Computed values

We ran PBE+D3(BJ) on fluorite-type SrCl$_{2}$ (+3% biaxial strain parallel to (001), zero out-of-plane strain) (remark: without LO-TO splitting) and found that its top zone-centre optical mode is 178 1/cm.
We ran DFT-PBE on zinc blende SiGe (ε$_{biax}$ = -2.4% in the (001) plane) (remark: without LO-TO splitting) and found that its top zone-centre optical mode is 413 1/cm. As measured, Si0.5Ge0.5 (diamond-type random alloy, Fd-3m) has a highest zone-centre phonon of 490 cm⁻¹ (film, 300 K, Raman scattering).
We ran DFT-PBEsol on TaMoC2 (space group P-3m1) (on the lattice of TaNbC2) (remark: without LO-TO splitting) and found that its top zone-centre optical mode is 627 1/cm.
When hexagonal HfWNb2N4 (space group P-6m2, hexagonal) is calculated with DFT (r2SCAN) (remark: without LO-TO splitting), the top zone-centre optical mode is 643 1/cm.
We ran DFT (r2SCAN) on HfNiSn half-Heusler (remark: without LO-TO splitting) and found that its top zone-centre optical mode is 228 1/cm.
When alpha-Ti (space group P6$_{3}$/mmc) is calculated with WC (remark: without LO-TO splitting), the top zone-centre optical mode is 193 1/cm.
We ran DFT-PBEsol on rock salt MgSe (space group Fm-3m) (shear strain of +5.4% between the [110] and [001] directions) (remark: without LO-TO splitting) and found that its top zone-centre optical mode is 190 1/cm.
When zinc-blende BeS (space group F-43m) (-3% uniaxial strain along [111]) is calculated with PET-OMAD-S (machine-learned potential) (remark: without LO-TO splitting), the top zone-centre optical mode is 605 1/cm.
When cubic perovskite CsCaF3 (space group Pm-3m) (at 4 GPa) is calculated with DFT-PBEsol (remark: without LO-TO splitting), the top zone-centre optical mode is 430 1/cm.
When defect chalcopyrite ZnIn$_{2}$Se$_{4}$ is calculated with PET-OMAD-S (machine-learned potential) (remark: without LO-TO splitting), the top zone-centre optical mode is 214 1/cm.
We ran DFT-PBEsol on galena (PbS) (space group Fm-3m) (+1% biaxial strain in the (001) plane) (remark: without LO-TO splitting) and found that its top zone-centre optical mode is 76 1/cm. In the lab, unstrained PbS (Fm-3m) shows a highest zone-centre phonon of 65.04 cm⁻¹ (300 K, zone-centre TO phonon).
We ran DFT-PBEsol on GaAl3N4 (space group I-42m) (remark: without LO-TO splitting) and found that its top zone-centre optical mode is 711 1/cm.
We ran DFT-PBEsol on GeSi3 (space group P-4m2) (+4.5% shear strain between [110] and [001]) (remark: without LO-TO splitting) and found that its top zone-centre optical mode is 486 1/cm. Measurements on Si0.75Ge0.25 (diamond-type random alloy, Fd-3m) find a highest zone-centre phonon of 502 cm⁻¹ (film, 300 K, Raman scattering).
We ran WC on beta-Sn (space group I41/amd) (+0.8% biaxial strain in the (001) plane) (remark: without LO-TO splitting) and found that its top zone-centre optical mode is 124 1/cm. Experimentally, unstrained Sn (beta-Sn, body-centred tetragonal, I41/amd) has a highest zone-centre phonon of 125.1 cm⁻¹ (300 K, Raman scattering).
When rock salt SnTe (space group Fm-3m) is calculated with DFT-PBEsol (remark: doubtful; without LO-TO splitting), the top zone-centre optical mode is 27 1/cm. Experiment gives it a zone-centre TO phonon of 3.2 meV (rock salt, 4 K).
When TaWVRu (space group F-43m) is calculated with DFT-PBEsol (remark: without LO-TO splitting), the top zone-centre optical mode is 276 1/cm.
We ran SevenNet-0 (machine-learned potential) on Nb$_{2}$TiC$_{3}$ (space group P-3m1) (remark: without LO-TO splitting) and found that its top zone-centre optical mode is 583 1/cm.
When SnZnSe$_{2}$ (space group P-4m2) is calculated with DFT (LDA) (remark: without LO-TO splitting), the top zone-centre optical mode is 193 1/cm.
We ran DFT-PBE on B2 CoAl (space group Pm-3m) (P = 12 GPa) (remark: without LO-TO splitting) and found that its top zone-centre optical mode is 363 1/cm.
When Ga$_{2}$AlNP$_{2}$ (space group Imm2) is calculated with DFT-PBEsol (remark: without LO-TO splitting), the top zone-centre optical mode is 528 1/cm.
When MoWAl$_{6}$ (space group P4/mmm) is calculated with SevenNet-l3i5 (machine-learned potential) (remark: without LO-TO splitting), the top zone-centre optical mode is 337 1/cm.
We ran DFT (LDA) on CsCl-type RhAl (P = 3 GPa) (remark: without LO-TO splitting) and found that its top zone-centre optical mode is 305 1/cm.
We ran PET-OMAD-S (machine-learned potential) on AlInSe2 (space group I4/mcm) (remark: without LO-TO splitting) and found that its top zone-centre optical mode is 234 1/cm.
When Ru2CuAl (space group I-4m2) is calculated with DFT-PBEsol (remark: without LO-TO splitting), the top zone-centre optical mode is 303 1/cm.